DFT-HSE06 predicts that AgCa2AlTe4 in I-42m has a calculated smallest direct gap of 2.651 eV.
PET-OMat-S (machine-learned potential) predicts that Pd2RuTiSi5 in P3m1, No. 156 (remark: without LO-TO splitting) has a top optical phonon of 315 cm-1.
AM05 predicts that P2-type sodium cobalt oxide has a bulk modulus of 151 GPa.
DFT-r2SCAN gives LiTaO2 in P3m1 (P3m1 order with 38% unlike pairs) a density of states within about 0.4 eV of the Fermi level of 0.251 states/eV per atom and an energy relative to the P63/mmc order of 314.2 meV/atom.
DFT-r2SCAN gives Bi2TeO6 in Aea2 (+1.5% biaxial strain in the (001) plane) a longest distance from O to its first shell of neighbours of 2.441 Å and a strain normal to the (001) plane of -0.717 %.
LAK gives AgYSSe in P2_1, No. 4 (under 2 GPa) a hole mass (harmonic mean over directions) of 0.573 m_e.
r²SCAN+D3(BJ) gives C10H9N3 in P-1, No. 2 (under 1.5 GPa) a volume of 8.8 Å³/atom. Experiment gives C10H9N3 (P-1) at ambient pressure a volume of 10.40 Å³/atom (200 K, diffraction).
r²SCAN+SOC predicts that Pt2Mo in Immm, No. 71 ((010) plane strained biaxially by +1%) has a density of states within about 0.2 eV of the Fermi level of 0.600 states/eV per atom and a mean Fermi velocity of 5.097 10⁵ m/s.
SevenNet-l3i5 (machine-learned potential) predicts that FeVO4 in C2/m (remark: not the ground state) has a volume of 12.3 Å³/atom. Experimentally, FeVO4 (Cmcm) has a volume of 11.86 Å³/atom (diffraction).
PET-OMat-S (machine-learned potential) predicts that ordered HfIrCoGa0.5Al0.5 in P-4m2, No. 115 has an elastic constant C44 of 88.54 GPa, a Poisson's ratio (Hill average) of 0.356, a longitudinal speed of sound in a polycrystal of 4.499 km/s, a transverse speed of sound in a polycrystal of 2.126 km/s and an elastic Debye temperature of 288.7 K.
optB88-vdW predicts that strontium orthostannate in P2_1/c, No. 14 (under uniaxial strain of -0.8% in the [010] direction) has a mean electron mass of 0.40 m_e.
DFT-PBEsol gives Sn4Pt in Ccce, No. 68 a volume of 23.4 Å³/atom. As measured, it has a volume of 23.39 Å³/atom (diffraction).